Simulation summary

crystal & symmetry & case & method & remark & result & lab value \\
\hline
Al$_3$FeMn & Cmcm & - & DFT-r2SCAN & - & N(E) within ~0.4 eV of E$_F$ 0.495 states/eV per atom; spin polarization near the Fermi level -44.93 %; highest spin moment of any atom 3.275 μB & - \\
MgCaRb$_2$F$_6$ & Fm$\bar{3}$m & under 3 GPa & DFT-HSE06 & - & volume per atom 14.9 Å³/atom & - \\
VRh2Cu & Ama2 & - & DFT-HSE06 & - & volume per atom 12.9 Å³/atom & - \\
ScSb3STe5 & R3m & - & DFT-HSE06 & - & theoretical smallest valence-to-conduction band gap at the same k-point 0.714 eV; hole effective mass m$_h$* harmonically averaged over directions 0.396 m0 & - \\
MnBa$_2$TeO$_6$ & Fm$\bar{3}$m & +1.5% biaxial strain parallel to (001), zero out-of-plane strain & DFT-r2SCAN & not the ground state & net magnetic moment μ 0.50 Bohr magnetons per atom & - \\
Zn$_2$TiSi & P4/mmm & biaxially strained by -2% in the (001) plane & PBEsol+DMFT & - & largest screened d-shell local moment in the paramagnetic phase 0.123 μB; maximum instantaneous local moment of a d shell 1.691 μB; effective mass enhancement 1.131 & - \\
Ga$_2$PtCuTi$_2$ & P$\bar{6}$m2 & - & r²SCAN+SOC & - & volume per atom 14.8 Å³/atom & - \\
ordered In$_{0.4}$Ga$_{0.6}$P & I$\bar{4}$m2 & - & DFT-HSE06 & - & theoretical smallest valence-to-conduction band gap at the same k-point 1.938 eV & In0.4Ga0.6P (alloy, F-43m): band gap = 1.85 eV (approximate, 30-35 nm film made by In ion implantation into GaP(111) and annealing) \\
Co2NiGe2 & R3m & - & HSE12 & - & volume per atom 11.6 Å³/atom & - \\
YSc3Pd4 & P4/mmm & - & SevenNet-0 (machine-learned potential) & - & formation energy from the elements -0.90 eV atom⁻¹ & - \\
Al$_3$Pd$_2$Co & P$\bar{3}$m1 & - & vdW-DF2 & - & N(E) within ~0.4 eV of E$_F$ 0.585 states/eV per atom; excess enthalpy over a mechanical mixture of Pm$\bar{3}$m PdAl and Pm$\bar{3}$m CoAl 72.14 meV/atom & - \\
InAgLaSr & F$\bar{4}$3m & - & vdW-DF-cx & - & theoretical band-gap energy 0.00 eV & - \\
CuNiHfSi$_2$ & I$\bar{4}$m2 & - & DFT-PBEsol & without LO-TO splitting & ω$_{max}$(Γ) 531 1/cm & - \\
TiGeO$_4$ & I$\bar{4}$m2 & biaxially strained by +2% in the (001) plane & DFT-r2SCAN & - & E$_{strain}$ 7.906 meV/atom; average in-plane normal stress (+ tensile, − compressive) 5.905 GPa & - \\
ordered Hf$_{0.5}$Ti$_{0.5}$SnC$_2$ & P3m1 & - & PET-MAD-S 1.6+D3(BJ) (machine-learned potential) & - & elastic stiffness coefficient c$_{44}$ 45.21 GPa; Poisson's ratio (Hill) 0.323; longitudinal acoustic velocity (polycrystalline average) 5.775 km/s; polycrystalline shear wave velocity 2.956 km/s; θ$_D$ from the mean sound velocity 398.6 K & - \\
Mg3Zn2S4Te & P1 & - & DFT-r2SCAN & - & static dielectric constant 7.7 & - \\
ordered Sn$_{0.5}$Ge$_{0.25}$Si$_{0.25}$O$_2$ & Cmmm & - & DFT-r2SCAN & - & formation energy from the elements -2.05 eV atom⁻¹ & - \\
ordered CdS$_{0.4}$Te$_{0.6}$ & Imm2 & - & PET-OMat-S+D3(BJ) (machine-learned potential) & - & incompressibility 45 GPa & - \\
FeB-type HfSi & Pnma & +2.25% shear strain between [010] and [100] & DFT-PBEsol & - & lowest optical-branch frequency at the BZ center (negative for an imaginary mode) 109.2 1/cm & - \\
Sn$_6$NiCoRe$_4$ & Immm & - & vdW-DF-C09 & - & volume per atom 19.4 Å³/atom & - \\
HfGeO$_4$ & C2/m & - & DFT-r2SCAN & - & hole effective mass m$_h$* harmonically averaged over directions 2.322 m0 & - \\
orthorhombic SiS2 & Ibam & - & r²SCAN+D3(BJ) & - & lowest optical-branch frequency at the BZ center (negative for an imaginary mode) 81.11 1/cm & - \\
ordered Al$_{0.5}$In$_{1.5}$GeS & C2 & - & DFT-r2SCAN & - & volume per atom 26.2 Å³/atom & - \\
Lu$_4$Sr$_3$O$_9$ & R3 & - & BLYP & doubtful: it includes the strain energy of another functional's geometry & formation energy from the elements -3.46 eV atom⁻¹ & - \\
TaSc$_6$O$_{12}$ & R$\bar{3}$ & - & DFT-PBEsol & - & incompressibility 169 GPa & - \\
CrSrF$_6$ & P312 & - & DFT-HSE06 & - & volume per atom 15.8 Å³/atom & CrSrF6 (R-3m): volume = 12.52 Å³/atom (diffraction) \\
ordered Hf$_{0.5}$Ti$_{0.5}$SSe & C2/m & - & vdW-DF-cx & doubtful: it includes the strain energy of another functional's geometry & formation energy from the elements -1.41 eV atom⁻¹ & - \\
La$_2$Mg$_3$Ba & P4/mmm & - & AM05 & without LO-TO splitting & ω$_{max}$(Γ) 200 1/cm & - \\
CuZrSi$_2$ & P4/nmm & - & DFT-r2SCAN & - & volumetric mass density 5.661 g/cm3; mean nearest-neighbour (NN) spacing 2.534 Å; a 3.691 Å; lattice parameter c 9.085 Å; average Si-site bond length (first coordination sphere) 2.606 Å & - \\
Nb$_3$Ta$_3$As$_3$Sb$_2$P & C2 & - & r²SCAN+SOC & doubtful: it includes the strain energy of another functional's geometry & excess enthalpy over a mechanical mixture of Imm2 TaNbAsP and Imm2 TaNbAsSb 39.81 meV/atom & - \\
CuPt$_2$LaSi$_2$ & P$\bar{3}$m1 & - & OFR2 & - & N(E) within ~0.2 eV of E$_F$ 0.517 states/eV per atom & - \\
α-CaF$_2$ & - & uniaxial strain ε = +1.5% along [110] & DFT-r2SCAN & doubtful & mean κ$_{lat}$ (T = 300 K) 9.985 W m-1 K-1; mean phonon thermal conductivity κ$_{ph}$ at 300 K, excluding phonon-isotope scattering 10.04 W m-1 K-1 & unstrained CaF2 (cubic, Fm-3m): thermal conductivity = 9.71 W/(m K) (single crystal, 309 K) \\